Computed values

1. VO [C2/m, No. 12]: r²SCAN site magnetic moment (max.) 1.46 Bohr magnetons, magnetic polarization J 0.00 T, magnitude of the spin polarization at the Fermi level 0.0 %
2. MnFeH2 [P4/mmm, No. 123]: r²SCAN site magnetic moment (max.) 2.79 Bohr magnetons, magnetic polarization J 2.31 T, magnitude of the spin polarization at the Fermi level 44 %, magnetic energy difference ΔE = E_other − E_FM (lowest-energy other order) 42 meV per magnetic atom
3. Na3Cr3Ti2O10 [Cm]: r²SCAN site magnetic moment (max.) 2.36 Bohr magnetons, magnetic polarization J 0.00 T, magnetic energy difference ΔE = E_other − E_FM (lowest-energy other order) -29 meV per magnetic atom
4. tetragonal spinel MgMn2O4: r²SCAN site magnetic moment (max.) 3.24 Bohr magnetons, magnetic polarization J 0.00 T, magnetic energy difference ΔE = E_other − E_FM (lowest-energy other order) -70 meV per magnetic atom; vs expt.: MgMn2O4 (phase not stated): saturation moment per atom 0.029 μB (4.2 K, approximate)
5. YCu3(OH)6Cl3 [P-3m1, No. 164]: r²SCAN site magnetic moment (max.) 0.69 Bohr magnetons, magnetic polarization J 0.00 T, magnetic energy difference ΔE = E_other − E_FM (lowest-energy other order) -11 meV per magnetic atom
6. Fe4Co2NiIr [P4/mmm, No. 123]: r²SCAN site magnetic moment (max.) 3.18 Bohr magnetons
7. LiCu3O4 [P-1, No. 2]: r²SCAN site magnetic moment (max.) 0.42 Bohr magnetons, magnetic polarization J 0.00 T, magnitude of the spin polarization at the Fermi level 0.0 %, magnetic energy difference ΔE = E_other − E_FM (lowest-energy other order) -19 meV per magnetic atom
8. LuFeC2 [Amm2, No. 38]: r²SCAN site magnetic moment (max.) 1.69 Bohr magnetons, magnetic polarization J 0.43 T, magnitude of the spin polarization at the Fermi level 54 %, magnetic energy difference ΔE = E_other − E_FM (lowest-energy other order) 4 meV per magnetic atom
9. NaMn4O8 [P2, No. 3]: r2SCAN+U (remark: the magnetic order is undecided) site magnetic moment (max.) 3.26 Bohr magnetons, magnetic polarization J 0.00 T, magnetic energy difference ΔE = E_other − E_FM (lowest-energy other order) -1 meV per magnetic atom
10. LiSc2CoC4 [Immm, No. 71]: r²SCAN (remark: the magnetic order is undecided) site magnetic moment (max.) 0.54 Bohr magnetons, magnetic polarization J 0.00 T, magnitude of the spin polarization at the Fermi level 0.0 %, magnetic energy difference ΔE = E_other − E_FM (lowest-energy other order) -4 meV per magnetic atom
11. NiFeO(AsO4) [C2/m, No. 12]: r2SCAN+U site magnetic moment (max.) 3.82 Bohr magnetons, magnetic polarization J 0.00 T, magnetic energy difference ΔE = E_other − E_FM (lowest-energy other order) -48 meV per magnetic atom
12. TaFe2Ru [F-43m]: r²SCAN site magnetic moment (max.) 3.17 Bohr magnetons, magnetic polarization J 1.05 T, magnitude of the spin polarization at the Fermi level 3 %, magnetic energy difference ΔE = E_other − E_FM (lowest-energy other order) 110 meV per magnetic atom
13. Li8Fe3N6 [Ibam, No. 72]: r²SCAN site magnetic moment (max.) 2.97 Bohr magnetons, magnetic polarization J 0.00 T, magnetic energy difference ΔE = E_other − E_FM (lowest-energy other order) -545 meV per magnetic atom
14. Bi2Mn4Se7 [R3m, No. 160]: r2SCAN+rVV10 site magnetic moment (max.) 4.37 Bohr magnetons, magnetic polarization J 0.00 T, magnetic energy difference ΔE = E_other − E_FM (lowest-energy other order) -117 meV per magnetic atom
15. YTiS3 [Pnma, No. 62]: r2SCAN+rVV10 site magnetic moment (max.) 0.74 Bohr magnetons, magnetic polarization J 0.12 T, magnitude of the spin polarization at the Fermi level 100 %, magnetic energy difference ΔE = E_other − E_FM (lowest-energy other order) 5.8 meV per magnetic atom
16. Yb4Ge2O [I4/mmm]: r²SCAN (remark: the magnetic order is undecided) site magnetic moment (max.) 0.37 Bohr magnetons, magnetic polarization J 0.02 T, magnitude of the spin polarization at the Fermi level 0.0 %, magnetic energy difference ΔE = E_other − E_FM (lowest-energy other order) -6 meV per magnetic atom
17. ThIr3Si2 [Imma, No. 74]: r²SCAN site magnetic moment (max.) 0.12 Bohr magnetons, magnetic polarization J 0.03 T, magnitude of the spin polarization at the Fermi level 26 %, magnetic energy difference ΔE = E_other − E_FM (lowest-energy other order) 11 meV per magnetic atom
18. Cs3Ni2AsO2(AsO4)2 [P1, No. 1]: r2SCAN+U site magnetic moment (max.) 1.72 Bohr magnetons, magnetic polarization J 0.00 T, magnetic energy difference ΔE = E_other − E_FM (lowest-energy other order) -3 meV per magnetic atom
19. AgMoF6 [P42/mcm]: r2SCAN+U (remark: the magnetic order is undecided) site magnetic moment (max.) 0.54 Bohr magnetons, magnetic polarization J 0.10 T, magnetic energy difference ΔE = E_other − E_FM (lowest-energy other order) -0.1 meV per magnetic atom
20. Gd2C [R-3m]: r²SCAN site magnetic moment (max.) 7.09 Bohr magnetons, magnetic polarization J 2.56 T, magnitude of the spin polarization at the Fermi level 2 %, magnetic energy difference ΔE = E_other − E_FM (lowest-energy other order) 30 meV per magnetic atom; vs expt.: saturation moment per atom 5.2 μB (anti-CdCl2-type layered rhombohedral, single crystal, 2 K, vibrating sample magnetometry)
21. MnCo [Pm-3m, No. 221]: PBE site magnetic moment (max.) 2.77 Bohr magnetons, magnetic polarization J 2.02 T, magnitude of the spin polarization at the Fermi level 83 %, magnetic energy difference ΔE = E_other − E_FM (lowest-energy other order) 128 meV per magnetic atom
22. LaVO3 [I4/mcm, No. 140]: r2SCAN+U site magnetic moment (max.) 1.44 Bohr magnetons, magnetic polarization J 0.00 T, magnetic energy difference ΔE = E_other − E_FM (lowest-energy other order) -16 meV per magnetic atom; vs expt.: LaVO3 (distorted perovskite, Pnma): ordered moment 1.3 μB (for V, neutron scattering)
23. SrLaRu2O6 [I4/mmm, No. 139]: r²SCAN site magnetic moment (max.) 0.88 Bohr magnetons, magnetic polarization J 0.28 T, magnitude of the spin polarization at the Fermi level 100 %, magnetic energy difference ΔE = E_other − E_FM (lowest-energy other order) 15 meV per magnetic atom
24. Ti3In [Fm-3m, No. 225]: r²SCAN site magnetic moment (max.) 1.44 Bohr magnetons, magnetic polarization J 0.40 T, magnitude of the spin polarization at the Fermi level 29 %, magnetic energy difference ΔE = E_other − E_FM (lowest-energy other order) 80 meV per magnetic atom
25. NiVO3 [Cmcm, No. 63]: r2SCAN+U site magnetic moment (max.) 1.65 Bohr magnetons, magnetic polarization J 0.00 T, magnetic energy difference ΔE = E_other − E_FM (lowest-energy other order) -6 meV per magnetic atom
26. CoCuGa3 [P4mm]: r²SCAN site magnetic moment (max.) 0.70 Bohr magnetons, magnetic polarization J 0.00 T, magnitude of the spin polarization at the Fermi level 0.0 %, magnetic energy difference ΔE = E_other − E_FM (lowest-energy other order) -2 meV per magnetic atom
27. UAu2Be2 [Fmmm, No. 69]: PBE site magnetic moment (max.) 2.26 Bohr magnetons, magnetic polarization J 0.00 T, magnitude of the spin polarization at the Fermi level 0.0 %, magnetic energy difference ΔE = E_other − E_FM (lowest-energy other order) -38 meV per magnetic atom
28. LiIrO3 [Fddd]: r²SCAN (remark: the magnetic order is undecided) site magnetic moment (max.) 0.79 Bohr magnetons, magnetic polarization J 0.42 T, magnitude of the spin polarization at the Fermi level 79 %, magnetic energy difference ΔE = E_other − E_FM (lowest-energy other order) 4 meV per magnetic atom
29. Gd2AuAl6Si4 [R-3m]: PBE site magnetic moment (max.) 6.93 Bohr magnetons, magnetic polarization J 0.63 T, magnitude of the spin polarization at the Fermi level 21 %, magnetic energy difference ΔE = E_other − E_FM (lowest-energy other order) 0.0 meV per magnetic atom
30. K2MnPF [P4/nmm, No. 129]: r²SCAN site magnetic moment (max.) 3.80 Bohr magnetons, magnetic polarization J 0.00 T, magnetic energy difference ΔE = E_other − E_FM (lowest-energy other order) -524 meV per magnetic atom
31. LiCr3O8 [Pnnm, No. 58]: r2SCAN+U site magnetic moment (max.) 2.36 Bohr magnetons, magnetic polarization J 0.00 T, magnetic energy difference ΔE = E_other − E_FM (lowest-energy other order) -11.6 meV per magnetic atom
32. K2FeIO6 [R-3m, No. 166]: r²SCAN site magnetic moment (max.) 3.77 Bohr magnetons, magnetic polarization J 0.00 T, magnetic energy difference ΔE = E_other − E_FM (lowest-energy other order) -73.7 meV per magnetic atom